Mg2W3O8 (magnesium tungsten oxide) [#186] / DFT-PBEsol (remark: doubtful: the cells may differ in a second way, such as a distortion that only some of them made, so their differences needn't come from the stated change) / cell volume per atom 11.5 Å3/atom
Mg2ZnN2 (magnesium zinc nitride) [#139], -1.2% (100) biaxial strain / DFT (LDA) / cell volume per atom 11.3 Å3/atom
intermetallic FePt4Ni4 [#139] / DFT-PBEsol / cell volume per atom 12.7 Å3/atom
antimonselite (Sb2Se3), -2% (010) biaxial strain / rVV10 / cell volume per atom 28.1 Å3/atom [observed: unstrained Sb2Se3 (Pnma): volume = 27.09 Å³/atom (diffraction)]
ordered Hf1.5Zr0.5Sn [#115], -1.5% (001) biaxial strain / r2SCAN+SOC / cell volume per atom 22.0 Å3/atom
AuInPd2 [P4/mmm] / DFT (r2SCAN) / cell volume per atom 16.8 Å3/atom
In4PAsN2 [#111] / SG4 / cell volume per atom 20.5 Å3/atom
intermetallic Mn2OsSn [#216] / DFT (r2SCAN) / cell volume per atom 15.8 Å3/atom
AgAlGeSe2S2 [C2] / WC / cell volume per atom 23.1 Å3/atom
NaYO2 [P63/mmc] / MACE-MPA-0 (machine-learned potential) / cell volume per atom 14.6 Å3/atom [observed: NaYO2 (C2/c): volume = 13.62 Å³/atom (diffraction)]
ScAlGe (scandium aluminum germanide) [#11] / DFT (r2SCAN) / cell volume per atom 17.9 Å3/atom
CaSnS3 (calcium tin sulfide) [#167] / hybrid DFT (HSE06) / cell volume per atom 22.9 Å3/atom
Cs3LiBr4 [Pm-3m] / AM05 / cell volume per atom 44.2 Å3/atom
NaAgLiRhH6 [#156] / DFT (LDA) / cell volume per atom 10.8 Å3/atom
intermetallic RuRhAu2 [#119] / DFT-PBEsol / cell volume per atom 15.1 Å3/atom
Al2SiTe [I-42d] / DFT (r2SCAN) / cell volume per atom 26.4 Å3/atom
ordered Mg0.5Cd0.5O [#166], +1% (0001) biaxial strain / DFT-PBEsol / cell volume per atom 11.3 Å3/atom
intermetallic Cd2Ag3 [#71], uniaxial strain ∥ [001]: -3% / PET-OMat-S (machine-learned potential) / cell volume per atom 19.0 Å3/atom
NaInTe2 (sodium indium telluride) [#115] / DFT-PBEsol / cell volume per atom 37.6 Å3/atom [observed: NaInTe2 (I4/mcm): volume = 31.53 Å³/atom (diffraction)]
pyrochlore Sc2Si2O7 / MACE-MPA-0 (machine-learned potential) / cell volume per atom 9.4 Å3/atom [observed: Sc2Si2O7 (C2/m): volume = 11.47 Å³/atom (diffraction)]
Ti3Ir2NiGa3 [P-62m] / optPBE-vdW / cell volume per atom 15.0 Å3/atom
AlN (aluminum nitride) / DFT-PBEsol / cell volume per atom 10.5 Å3/atom [observed: volume = 10.43 Å³/atom (diffraction)]
Ti3InN (titanium indium nitride) [#47] / WC / cell volume per atom 14.8 Å3/atom
AlS (aluminum sulfide) [#58] / DFT-PBEsol / cell volume per atom 22.6 Å3/atom